First-principles data

crystal  symmetry  system  theory  remark  result  experiment
CsRb₂KF₄  Imm2  fixed CsRb₂AgF₄ cell  SG4  -  average electronic part of the relative permittivity 2.213; directionally averaged long-wavelength refractive index 1.488  -
Lu₄O₄HF₃  Pm  -  DFT (PBEsol)  -  average electronic part of the relative permittivity 3.841; directionally averaged long-wavelength refractive index 1.960  -
Ba2AgAuO4  C2/m  -  DFT (PBEsol)  doubtful  average electronic part of the relative permittivity 7.669; directionally averaged long-wavelength refractive index 2.769  -
Li₂YInSeS₃  Pm  -  DFT (PBEsol)  doubtful  average electronic part of the relative permittivity 7.226; directionally averaged long-wavelength refractive index 2.688  -
Cd₂Si₂P₃As  C2  -  r²SCAN+D3(BJ)-ATM  -  average electronic part of the relative permittivity 10.01; directionally averaged long-wavelength refractive index 3.164  -
PbCd₃Se₃S  Cm  -  DFT (PBEsol)  -  average electronic part of the relative permittivity 7.344; directionally averaged long-wavelength refractive index 2.710  -
KNaAsH  P3m1  -  AK13  -  average electronic part of the relative permittivity 3.332; directionally averaged long-wavelength refractive index 1.825  -
CaMg2CdO4  Cmmm  -3% biaxial strain in the (001) plane  PBEsol+D3(BJ)  -  average electronic part of the relative permittivity 4.027; directionally averaged long-wavelength refractive index 2.007  -
CuCNO  P6₃mc  -  r2SCAN meta-GGA  -  average electronic part of the relative permittivity 3.813; directionally averaged long-wavelength refractive index 1.953  -
B3 BeTe  -  -  DFT (PBEsol)  -  average electronic part of the relative permittivity 7.540; directionally averaged long-wavelength refractive index 2.746; optical anisotropy Δn (n_e − n_o) 0.000  electronic permittivity = 6.9, refractive index = 2.65 (at 589 nm)
Li2YO6I  R-3  at 8 GPa  DFT-LDA  -  average electronic part of the relative permittivity 3.651; directionally averaged long-wavelength refractive index 1.911; optical anisotropy Δn (n_e − n_o) 0.035  -
Sr₃BPO₃  P6₃/mmc  -  r2SCAN meta-GGA  -  average electronic part of the relative permittivity 4.386; directionally averaged long-wavelength refractive index 2.094; optical anisotropy Δn (n_e − n_o) -0.086  -